We ran PBEsol on Sn5Si3 [P-43m] and found that its mean atomic volume is 28.8 Å3/atom. We ran PET-OMAD-S+D3(BJ) (machine-learned potential) on Sn3SSe5 [R3] (-1.5% biaxial strain in the (0001) plane) and found that its mean atomic volume is 22.9 Å3/atom. We ran MACE-MPA-0 (machine-learned potential) on Nb2IrNiSi2 [R-3m] and found that its mean atomic volume is 16.4 Å3/atom. When MnFePtCo5 [Pmmm] is calculated with MACE-MPA-0 (machine-learned potential), the mean atomic volume is 12.1 Å3/atom. We ran PET-OMAD-S (machine-learned potential) on TaNbC2 [P-6] (-1% biaxial strain in the (10-10) plane) and found that its mean atomic volume is 11.9 Å3/atom. When AuSbAsI [P3m1] (at 2 GPa) is calculated with PET-MAD-S 1.6 (machine-learned potential), the mean atomic volume is 25.3 Å3/atom. We ran PBEsol on YSc2GaN4 [I4/mmm] (-2% biaxial strain in the (100) plane) and found that its mean atomic volume is 11.4 Å3/atom. When Ge4N4OS [Cm] is calculated with MACE-MPA-0 (machine-learned potential), the mean atomic volume is 14.8 Å3/atom. When In5AgTe3 [P-62m] is calculated with PBEsol, the mean atomic volume is 27.4 Å3/atom. When Cd7S5Se2 [R3m] (-1.5% biaxial strain in the (0001) plane) is calculated with MACE-MPA-0 (machine-learned potential), the mean atomic volume is 26.9 Å3/atom. When ZrTaTi2Si4 [Pmm2] is calculated with PET-OMat-S (machine-learned potential), the mean atomic volume is 16.0 Å3/atom. When antiperovskite Sc3InN [Pm-3m] is calculated with CHGNet 0.3.0 (machine-learned potential), the mean atomic volume is 17.9 Å3/atom. When it is measured, the volume is 17.60 Å³/atom (diffraction). When B3 aluminum phosphide is calculated with PET-OMAD-S+D3(BJ) (machine-learned potential), the mean atomic volume is 20.0 Å3/atom. We ran MACE-MPA-0 (machine-learned potential) on FeCo2Ni3 [P2/m] (+1% biaxial strain in the (001) plane) and found that its mean atomic volume is 11.3 Å3/atom. When Mn2NiZn [P4/mmm] (+1% uniaxial strain along [100]) is calculated with PBE, the mean atomic volume is 13.2 Å3/atom. When thortveitite-type scandium disilicate is calculated with PBE, the mean atomic volume is 11.8 Å3/atom. Experimentally, it has a volume of 11.47 Å³/atom (diffraction). When In5P4As [R3m] is calculated with r2SCAN, the mean atomic volume is 26.3 Å3/atom. We ran PBE on SnWO5 [Pm] (at 16 GPa) and found that its mean atomic volume is 12.3 Å3/atom. When Ag2MnCrF7 [Imma] is calculated with PBE+U, the mean atomic volume is 14.6 Å3/atom. When Rb2Zn3GeAs4 [C222] (-2% biaxial strain in the (001) plane) is calculated with PET-MAD-S 1.6 (machine-learned potential), the mean atomic volume is 24.2 Å3/atom. When SnCdO2 [Cmc21] is calculated with rev-vdW-DF2, the mean atomic volume is 15.3 Å3/atom. When Tm3CoAl10 [Pmmm] is calculated with PBE, the mean atomic volume is 19.3 Å3/atom. When MnZnS2 [Cm] (+0.75% biaxial strain in the (010) plane) is calculated with PET-OMat-S (machine-learned potential), the mean atomic volume is 21.4 Å3/atom. We ran r2SCAN on L12 MnPd3 [Pm-3m] and found that its mean atomic volume is 14.9 Å3/atom. As measured, MnPd3 (I4/mmm) has a volume of 14.83 Å³/atom (diffraction). We ran optB88-vdW on V3CB2 [Amm2] and found that its mean atomic volume is 9.9 Å3/atom. When K2TiMoO6 [P4/mmm] is calculated with PBE, the mean atomic volume is 12.4 Å3/atom. We ran PET-OMAD-S (machine-learned potential) on Mg4AlSb [R-3m] and found that its mean atomic volume is 24.9 Å3/atom. When zinc silicon nitride [P3m1] (-0.5% uniaxial strain along [0001]) is calculated with WC, the mean atomic volume is 10.4 Å3/atom. We ran SevenNet-0 (machine-learned potential) on BaCaNb2O6 [Amm2] and found that its mean atomic volume is 13.9 Å3/atom. When LuGaPAs [Pmm2] is calculated with PBE+D3(BJ), the mean atomic volume is 25.8 Å3/atom. We ran PET-MAD-S 1.6 (machine-learned potential) on fluorite-type cobalt disilicide [Fm-3m] (-2% uniaxial strain along [111]) and found that its mean atomic volume is 12.4 Å3/atom. In the lab, unstrained CoSi2 (Fm-3m) shows a volume of 12.87 Å³/atom (diffraction). When Li2InSn [Fm-3m] (at 6 GPa) is calculated with PET-OMAD-S (machine-learned potential), the mean atomic volume is 16.8 Å3/atom.